Formula	Symmetry	Case	Functional	Remark	Result	expt.
theta-alumina (100) surface	-	thickness t = 22.9 Å	DFT-r2SCAN	-	theoretical direct gap E_g,dir 5.438 eV	bulk Al2O3 (sapphire, R-3c): band gap = 9.0 eV
Al4As2PSb	Pm	-	DFT-PBEsol	-	orientationally averaged effective hole mass (harmonic average) 0.350 m0	-
half-Heusler LaPtBi	F-43m	-	DFT-r2SCAN	-	atomic volume 27.8 Å³ per atom	-
W2Mo2Te5SSe2	Cm, monoclinic	Sb_Te center (site 4 of 5), site fraction 1/10	r²SCAN+rVV10	-	substitutional energy 1.28 eV	-
Mo2SSe2Te	P21/m, monoclinic	2D sheet, 2-layer-thick film	DFT (LDA)	-	ionization potential 5.50 eV	-
LaScAl2O6 (100) surface	Imm2, orthorhombic	thickness t = 5.3 Å	PET-OMat-S (machine-learned potential)	doubtful: the cells may differ in a second way, such as a distortion that only some of them made, so their differences needn't come from the stated change	γ_surf 1.00 J/m²	-
rhombohedral bismuth triiodide	R-3, rhombohedral	2D sheet, 2-layer-thick film	DFT-HSE06	-	ionization potential 6.96 eV	BiI3 (R-3): ionisation energy = 6 eV (film, ultraviolet photoelectron spectroscopy)
TiMoS2Se2	P3m1, trigonal	As_S center (next to 3 Mo), 25% As substitution	rev-vdW-DF2	-	N(E) within ~0.4 eV of E_F 0.509 states/eV per atom	-
AuLiZn2	Fm-3m, cubic	Au_Li^{0} center, 32-atom simulation cell	DFT-PBEsol	-	N(E) within ~0.4 eV of E_F 0.257 states/eV per atom	-
SnGe2O6	C2, monoclinic	-	SevenNet-0 (machine-learned potential)	-	compression modulus 29 GPa	-
InFeO3	P63/mmc	Cl substituting for O (4-fold site), 16.7% Cl	DFT (LDA)	-	unit-cell parameter a 3.326 Å; lattice parameter c 13.18 Å; mean distance between the dopant and the closest atom 2.660 Å; ΔV/V (per-atom volumes) 16.62 %	-
niobium diarsenide (010) surface	C2/m, monoclinic	thickness t = 5.1 Å	DFT-PBE	-	work function 4.40 eV	-
cubic antiperovskite trisodium oxybromide	-	S_Br center, 14.3% S substitution	DFT-PBE	-	cell spin magnetic moment 0.999 μB; largest local magnetic moment (spin contribution) 0.145 μB	-
L12 NbRu3	-	O_i^{0} center, 32-atom host supercell, Ru-rich regime	SevenNet-0 (machine-learned potential)	-	E_form 0.83 eV	-
fluorite-type PtIn2	-	Sn_In center, site fraction 1/16	DFT-r2SCAN	-	N(E) within ~0.4 eV of E_F 0.401 states/eV per atom	-
aluminum nitride (10-10) surface	-	thickness t = 10.8 Å	HSE06@PBE	-	theoretical E_gap 3.94 eV	bulk AlN (wurtzite, P63mc): band gap = 6.2 eV (298 K)
PtSe	P42/mmc	Sb substituting for Se, 1 in 16	optB88-vdW	doubtful: it includes the strain energy of another functional's geometry	substitutional energy 0.94 eV	-
rubidium auride	Pm-3m, cubic	-	DFT-PBE	-	unit-cell parameter a 4.198 Å; theoretical density 6.340 g/cm³; average nearest-neighbor distance 3.635 Å; minimum nearest-neighbour distance 3.635 Å	a = 4.107 Å (diffraction), density = 6.78 g/cm³ (CsCl type)
mackinawite (iron(II) sulfide)	-	2D sheet, thickness 1 layer	SevenNet-l3i5 (machine-learned potential)	doubtful: it includes the strain energy of another functional's geometry	heat of formation -0.56 eV/atom	-
silver chromium diselenide (11-20) surface	R3m, rhombohedral	thickness t = 7.5 Å	DFT-PBE	-	work function 4.84 eV	-
Ti2NBr	P-6m2, hexagonal	(0001) biaxial strain ε_∥ = -1%, ordered-cell indexing	DFT-r2SCAN	-	N(E) within ~0.4 eV of E_F 0.504 states/eV per atom	-
InSbTeSe2	-	2D sheet	DFT-r2SCAN	doubtful	electron affinity 4.38 eV	-
rutile-type silica	-	Sb_Si center, site fraction 1/8	DFT-PBE	-	unit-cell parameter a 4.352 Å; lattice parameter c 2.779 Å; mean dopant–neighbour distance over the 6 closest atoms 2.050 Å; ΔV/V (per-atom volumes) 9.028 %	-
ordered Ge0.5Si0.5O2 (010) surface	Cmmm, orthorhombic	thickness t = 6.2 Å	DFT-PBE	-	γ_surf 0.65 J/m²	-
β-hafnium nitride chloride	-	Hf_i^{0} center, 24-atom supercell, +1.6% in-plane biaxial strain, (0001)-oriented in the ordered crystal's frame	PBE+D3(BJ)	-	cell spin magnetic moment 2.031 μB	-
Au3Cd2 (001) surface	C2/m, monoclinic	thickness t = 4.7 Å	revPBE	-	work function 4.05 eV	-
wurtzite InP	P63mc	-	PBE+D4	-	atomic volume 25.6 Å³ per atom	InP (F-43m): volume = 25.41 Å³/atom (diffraction)
InGa3TeSe3	P3m1	-	PBE+D3(BJ)-ATM	-	heat of formation -0.43 eV/atom	-
RuIr	R-3m	(11-20) surface, 4.1 Å film	PW91	-	N(E) within ~0.2 eV of E_F 1.204 states/eV per atom	-
NbW2	P-3m1, trigonal	-	DFT-PBEsol	-	N(E) within ~0.2 eV of E_F 0.440 states/eV per atom	-
ordered InSe0.5S0.5	P63mc, hexagonal	2D sheet, 3-layer-thick film	HSE06@PBE	-	theoretical E_gap 1.60 eV	-
Ta2WMo2 (010) surface	Fmmm, orthorhombic	thickness t = 6.9 Å	DFT-PBEsol	-	N(E) within ~0.2 eV of E_F 0.969 states/eV per atom	-